cubic CuBC4N4 (copper(I) tetracyanoborate) [P-43m, no. 215] (-0.8% (001) biaxial strain) was studied in PET-MAD-S 1.6 (machine-learned potential), where its strain energy equals 0.047 meV atom⁻¹ and its mean in-plane stress σ∥ (positive = tensile) equals -0.074 GPa.
Within r2SCAN, rhombohedral Mn (manganese) [R-3m, no. 166] (+1% (0001) biaxial strain) is found to have a strain along the (0001) plane normal of -0.677 %.
monoclinic CaWO4 (calcium tungstate) [P2/c, no. 13] was studied in DD-PBE0+SOC, where its computed band-gap energy equals 5.78 eV.
cubic Mn2FeSn [F-43m, no. 216] was studied in HSE06, where its net spin moment equals 2.84 Bohr magnetons per atom. When Mn2FeSn (alloy, P63/mmc) is measured, the saturation moment per atom is 1.045 μB (5 K, neutron powder diffraction).
orthorhombic K2Na2MgZn3P4 [Fmm2, no. 42] (+2% [100] uniaxial strain) was studied in HSE06, where its computed band-gap energy equals 1.58 eV.
Within SG4, In2AlSb3 [P3m1] is found to have a ΔHf of 0.00 eV atom⁻¹.
Within PBEsol, tetragonal BeZnSi2As4 [I-4, no. 82] (remark: doubtful) is found to have an electron effective mass m* of 0.30 m_0.
zinc-blende indium nitride (-1.6% (001) biaxial strain) was studied in AM05 (remark: without LO-TO splitting), where its maximum zone-center phonon frequency (no LO-TO splitting) equals 456 cm-1. Experiment gives InN (F-43m) a highest zone-centre phonon of 457 cm⁻¹ (film, Raman scattering).
Within PET-MAD-S 1.6 (machine-learned potential), tetragonal LaPdZnGe2 [I-4m2, no. 119] is found to have a lowest zone-centre optic mode frequency (negative when imaginary) of 29.04 cm-1.
orthorhombic Ba3Hf2ZrO9 [Cmmm, no. 65] was studied in r2SCAN (remark: doubtful), where its harmonic average of the effective mass of holes over crystal directions equals 1.282 m_0.
rhombohedral In2SeS [R3m, no. 160] was studied in r2SCAN (remark: without LO-TO splitting), where its maximum zone-center phonon frequency (no LO-TO splitting) equals 217 cm-1.
tetragonal La3LuCo4Si4 [I4mm, no. 107] was studied in PET-OMat-S (machine-learned potential), where its ΘD (elastic) equals 331.9 K.
CdZnS2 [Pmn21] was studied in r2SCAN (remark: without LO-TO splitting), where its maximum zone-center phonon frequency (no LO-TO splitting) equals 321 cm-1.
orthorhombic CdHgZn2S4 [Amm2, no. 38] was studied in Stillinger-Weber (force field), where its lowest zone-centre optic mode frequency (negative when imaginary) equals 63.59 cm-1.
tetragonal Ba2SrZn [P4/mmm, no. 123] was studied in PBEsol, where its ΘD (elastic) equals 147.6 K.
trigonal Hf2TiTe6 [P-3m1, no. 164] was studied in vdW-DF3-opt1, where its mean density of states in a window of roughly ±0.2 eV centred on EF equals 0.398 states/eV per atom.